DFT results

SnSi2CGe2 [P3m1], +2% biaxial strain in the (0001) plane / r2SCAN meta-GGA / volume 20.1 Å³/atom
MgB2ZrO6 [R-3] / GGA-PBEsol / volume 9.9 Å³/atom
BaPbTi2O6 [Amm2] / PET-OMat-S (machine-learned potential) / volume 13.3 Å³/atom
AgMgAuSn [F-43m], at 1.5 GPa / rev-vdW-DF2 / volume 19.2 Å³/atom
antiperovskite Ti3InC [Pm-3m] / revPBE / volume 15.6 Å³/atom
YPt2InBi [P4/nmm] / GGA-PBEsol / volume 22.9 Å³/atom
MgZnO2 [R-3m] / CHGNet 0.3.0 (machine-learned potential) / volume 9.9 Å³/atom
WSi2 [Fm-3m] / GGA-PBE / volume 17.0 Å³/atom; vs experiment: WSi2 (I4/mmm): volume 13.48 Å³/atom (diffraction)
Ag2S [Cmcm] / GGA-PBEsol / volume 19.3 Å³/atom; vs experiment: Ag2S (P21/c): volume 18.95 Å³/atom (diffraction)
anatase TiO2 [I41/amd], +1.5% biaxial strain in the (100) plane / Buckingham (force field) / volume 11.6 Å³/atom; vs experiment: unstrained TiO2 (I41/amd): volume 11.37 Å³/atom (298 K, diffraction)
CdZnGa4O8 [F-43m], -1.2% uniaxial strain along [110] / GFN1-xTB (tight binding) / volume 11.8 Å³/atom
CaZrNi6B [P4mm] / PET-OMat-S (machine-learned potential) / volume 12.9 Å³/atom